Computed values

Mg$_{2}$Cd$_{3}$ZnTe$_{6}$ (space group C222, No. 21), ε_[100] = -0.5%, uniaxial; PBE; CBM effective mass 0.10 m0
ordered PbZr$_{0.5}$Ti$_{0.5}$O$_{3}$ (space group P4mm, No. 99); PBEsol (remark: doubtful); CBM effective mass 0.83 m0
beta-ZnP2 (space group P21/c); TASK; CBM effective mass 0.36 m0
tin diselenide (space group I$\bar{4}$2d, No. 122); PBE (remark: doubtful); CBM effective mass 0.27 m0; vs experiment: SnSe2 (P-3m1): electron mass 0.4 m_e (single crystal, effective mass, n-type, uncertainty 0.2)
K$_{3}$SbO$_{4}$ (space group I$\bar{4}$3m, No. 217); PBEsol; CBM effective mass 0.47 m0
iron arsenic sulfide (space group P2$_{1}$/c, No. 14); LDA; CBM effective mass 2.69 m0
InGa$_{2}$P$_{3}$ (space group I$\bar{4}$m2, No. 119), ε_[100] = -3.6%, uniaxial; r2SCAN+D3(BJ) (remark: doubtful); CBM effective mass 0.21 m0
CdGa2S4 (space group Fd-3m), on the lattice of CdIn2S4; PBEsol; CBM effective mass 0.06 m0; vs experiment: unstrained CdGa2S4 (I-4): electron mass 0.21 m_e (single crystal, along c, 10 K, analysis of measured exciton spectra)
h-boron nitride (space group P6$_{3}$/mmc, No. 194), ε_[11$\bar{2}$0] = +1.6%, uniaxial; LDA; CBM effective mass 0.44 m0
GaBNP (space group P$\bar{6}$m2, No. 187); LDA; CBM effective mass 0.20 m0
NaLaHf2O6 (space group I-42m); WC (remark: doubtful); CBM effective mass 1.21 m0
Pb$_{4}$GeSeTe$_{4}$ (space group R3m, No. 160); PW91 (remark: doubtful); CBM effective mass 0.15 m0
vacancy-ordered double perovskite rubidium hexachlorostannate; PBEsol; CBM effective mass 0.47 m0
ordered Na$_{0.75}$Li$_{0.25}$S (space group P$\bar{3}$m1, No. 164), under biaxial strain of +2.4% in the (0001) plane; PBE; CBM effective mass 0.81 m0
ordered AlP$_{0.5}$Sb$_{0.5}$ (space group R3m, No. 160), +1.2% shear deformation between [1$\bar{1}$00] and [11$\bar{2}$0]; PBE (remark: doubtful: the gap is so narrow that the bands may be inverted); CBM effective mass 0.15 m0
SnSSe, 2D sheet, biaxially strained in plane by -0.8%; PBE; CBM effective mass 0.34 m0